DFT results

| Crystal | Space group | System | Method | Remark | Result | experiment |
|---|---|---|---|---|---|---|
| GaAlP2 | P3m1 | - | PBE | - | formation energy -0.52 eV per atom | - |
| CeB3C3 | R3m | - | PBEsol | - | volume 9.4 Å³ per atom | - |
| NaLaMn$_{2}$O$_{6}$ | No. 123 | ferromagnetic configuration | PBEsol | - | lattice constant a 3.746 Å; lattice constant c 7.594 Å; density 5.732 g/cm³; mean distance to the nearest neighbour 2.018 Å | - |
| ordered In$_{0.75}$Al$_{0.25}$P | No. 160 | +1% biaxial strain parallel to (0001) | PBEsol | doubtful | static dielectric constant 13.5 | - |
| ordered Mg$_{0.5}$Zn$_{0.5}$O | No. 15 | - | LDA | doubtful: it includes the strain energy of another functional's geometry | energy relative to the C2/m order -0.036 meV/atom | - |
| SrCaHfTaO6 | I-4 | - | PBEsol | - | volume 12.8 Å³ per atom | - |
| CuAl$_{3}$ | No. 221 | - | EAM (force field) | without LO-TO splitting | highest zone-center phonon frequency 296 cm⁻¹ | - |
| LaAgTi$_{2}$O$_{6}$ | No. 123 | - | PBEsol | - | mean electron effective mass 0.61 electron masses | - |
| orthorhombic La$_{2}$TiO$_{5}$ | - | -3% axial strain along [100] at fixed cross-section | MS2 | - | theoretical band gap 3.80 eV | - |
| WO$_{3}$ | No. 129 | - | PBEsol | doubtful | mean electron effective mass 0.24 electron masses | WO3 (P21/c): electron mass = 0.9 m_e (298 K, approximate value) |
| 2H-Si | - | +4.5% biaxial strain parallel to (0001) | rSCAN | - | volume 21.7 Å³ per atom | unstrained Si (Fd-3m): volume = 20.02 Å³/atom (diffraction) |
| cubic diamond (C) | - | - | r2SCAN+D3(BJ)-ATM | - | mean electronic relative permittivity 5.779; long-wavelength refractive index (mean over directions) 2.404; birefringence (extraordinary less ordinary index) 0.000 | electronic permittivity = 5.5 (diamond), refractive index = 2.42 (diamond, at 514.5 nm); C (graphite, P63/mmc): size of the birefringence = 0.5 (single crystal) |